Computed values

formula	symmetry	functional	remark	result	experiment
tetragonal Ca5Au3	I4/mcm	DFT (r2SCAN)	-	magnetization M 0.00 μB/atom	-
orthorhombic Y2AuTe	Cmcm	Boltzmann equation in the hybrid HSE06	-	off-diagonal share of the lattice thermal conductivity at 300 K in an HSE06 BTE calculation 3.67 %; mean ratio of phonon linewidth to phonon frequency at 300 K from the Boltzmann equation with HSE06 force constants 1.30 %	-
(1 1 1) tetragonal Fe2B surface	I4/mcm	DFT (r2SCAN)	-	vacuum work function 4.31 eV	Fe2B (I4/mcm): work function = 3.3 eV
tetragonal LaMg3Si8	P-4m2	DFT (r2SCAN)	-	electronic density of states at the Fermi level N(EF) 0.285 per eV per atom	-
monoclinic NdCF	C2/m	rev-vdW-DF2	-	heat of formation -2.02 eV/atom	-
monoclinic K2TiHF7	P2_1/m	G₀W₀@r²SCAN	-	calculated G₀W₀ QP energy gap taken as input to the ionization rates 9.63 eV; G0W0 quasiparticle lifetime of electrons 15 eV above the conduction band minimum 8.66 fs	-
tetragonal Al2SnTe	I-42d	perturbation theory (r²SCAN)	-	clamped-ion permittivity ε∞ used for AMSET transport calculations 11.4	-
cubic RuSe2	-	DFT (r2SCAN)	-	cell volume per atom 17.7 Å^3/atom	volume = 17.41 Å³/atom (diffraction)
tetragonal FeGa3	P4_2/mnm	DFT (r2SCAN)	-	heat of formation -0.10 eV/atom	formation enthalpy = -99.2 kJ/mol, or -0.257 eV/atom (powder, 298 K, direct synthesis calorimetry)
cubic Sr3CaO4	Pm-3m	hybrid DFT (HSE06)	-	cell volume per atom 16.4 Å^3/atom	-
tetragonal Na2HgSnSe4	I-4	r²SCAN+rVV10	-	magnetization M 0.00 μB/atom	-
(0 0 1) monoclinic Ag2HgSiSe3S surface	Cm	DFT (r2SCAN)	may be polar	surface energy 0.71 J/m2	-